Calculated properties

formula	symmetry	case	lab value	method	remark	result
Pb3SnTi2O9	Cmmm	-	-	DFT-PBE	-	calculated band gap 2.37 eV
Ba4Cu2O3S3	Cm	-	-	HSEsol	-	calculated band gap 0.58 eV
silver copper sulfide	Cmcm	+2.25% biaxial strain parallel to (100), zero out-of-plane strain	-	DFT-PBEsol	doubtful	strain energy 4.219 meV/atom; mean in-plane stress σ∥ (positive = tensile) 2.263 GPa
Sr2ZrTiO6	Pmm2	-	-	DFT-HSE06	-	calculated minimum direct energy gap 4.484 eV
HfTi3N4	C2/m	-2.4% biaxial strain in the (100) plane	-	SevenNet-0 (machine-learned potential)	-	strain energy 12.94 meV/atom; mean in-plane stress σ∥ (positive = tensile) -8.693 GPa
Pt3Al	Pm-3m	+3% uniaxial strain along [110]	-	PET-OMat-S (machine-learned potential)	-	strain energy 7.447 meV/atom; uniaxial stress (tension positive) 4.814 GPa
MgCdCl4	-	sheet, +1% uniaxial strain in its plane, at right angles to a shortest lattice vector	-	DFT-PBEsol	-	ionisation energy 7.84 eV
CoFePtNi	Pmmm	-	Fe0.25Co0.25Ni0.25Pt0.25 (alloy, Fm-3m): saturation moment per atom = 1.464 μB (magnetization isotherm at 50 K)	DFT-PBE	-	total magnetic moment per atom 1.43 Bohr magnetons per atom
BaHfN2	R3m	-1.2% biaxial strain parallel to (0001)	unstrained BaHfN2 (P4/nmm): smallest direct gap = 2.18 eV (298 K, diffuse reflectance)	DFT-PBEsol	-	calculated minimum direct energy gap 2.137 eV
TiSTe	-	sheet, -0.75% uniaxial strain in its plane, at right angles to a shortest lattice vector	-	DFT-PBEsol	-	unit-cell edge length a 3.416 Å; cell length b 6.041 Å; mean NN distance 2.514 Å; separation of the outermost nuclei along the surface normal 3.777 Å; minimum first-shell distance around Ti 2.401 Å; largest Ti–ligand distance in the first coordination shell 2.403 Å
Ge2SeTe	-	2D slab	-	PBE0@PBE	-	ionisation energy 4.70 eV
cobalt(II) chloride	-	2D slab	-	DFT-HSE06	-	ionisation energy 7.82 eV
CrNbS4	P-6m2	-	-	rVV10	doubtful	formation energy -0.91 eV/atom
ZnNiF5	P2_1/c	-	-	PBE+U	-	total magnetic moment per atom 0.00 Bohr magnetons per atom
InGa2P3	C222_1	-	-	DFT-PBE	doubtful: it includes the strain energy of another functional's geometry	formation energy -0.34 eV/atom
SrAl2TiO6	R32	-	-	DFT-PBEsol	-	average volume per atom 10.0 Å3/atom
K3CrF7	P4/mbm	-	-	revPBE	-	total magnetic moment per atom 0.18 Bohr magnetons per atom
Li8GeO6	P63cm	+1% uniaxial strain along [1-100]	-	DFT-PBEsol	-	avg. transverse strain εT -0.244 %
KLaTi2O6	P4/mmm	-2.4% biaxial strain parallel to (001)	-	DFT-PBE	-	average volume per atom 11.9 Å3/atom
MnRh2Lu	Fm-3m	lattice fixed to that of MnRh2Ti	-	DFT-PBEsol	-	θD from the mean sound velocity 354.0 K
Mn2Ni4InGa	R-3m	-	-	DFT-r2SCAN	-	density of states within about 0.2 eV of the Fermi energy 0.678 states/eV per atom; spin polarization ratio near the Fermi energy -47.06 %; largest on-site spin moment 3.756 μ_B
Ca2TlTaO6	P4/mmm	lattice fixed to that of Ca2InTaO6	-	DFT-PBE	-	calculated band gap 0.00 eV
CaZnAsI	Pmm2	-	-	HSE06@PBE	-	calculated band gap 1.76 eV
TaOS	Pmn2_1	-	-	DFT-PBEsol	-	unit-cell edge length a 3.097 Å; cell length b 5.639 Å; unit cell dimension c 5.245 Å; volumetric mass density 8.302 g/cc; mean NN distance 2.103 Å
4H-silicon carbide	-	-2.4% biaxial strain parallel to (0001), zero out-of-plane strain	unstrained SiC (3C, F-43m): smallest direct gap = 6.0 eV (298 K)	PBEsol+D3(BJ)	-	calculated minimum direct energy gap 3.150 eV
TaNbMoSi6	P2221	P2221 order with 100% unlike pairs	-	DFT-PBEsol	-	density of states within about 0.4 eV of the Fermi energy 0.320 states/eV per atom; relative energy vs. P2 ordering 0.619 meV/atom
W2Se3Te	P-3m1	P-3m1-type order, 24% pairs of dissimilar atoms	-	rev-vdW-DF2	-	calculated band gap 0.39 eV
zirconium dioxide	P4_2/nmc	-	-	LDA+U	-	average electron effective mass 0.77 m_e
Mg3Zn2O5	R-3m	-	-	SevenNet-l3i5 (machine-learned potential)	without LO-TO splitting	highest-frequency Γ mode without LO–TO splitting 583 cm⁻¹
LiFeTiO4	Imma	-	-	DFT-r2SCAN	-	largest on-site spin moment 4.090 μ_B
3R-CuRhO2	-	+3.6% biaxial strain parallel to (0001)	-	DFT-PBE	-	lowest ω_opt(Γ) (< 0 if imaginary) 133.4 cm⁻¹
Ru2Ni	P-3m1	-	-	vdW-DF-C09	-	calculated band gap 0.00 eV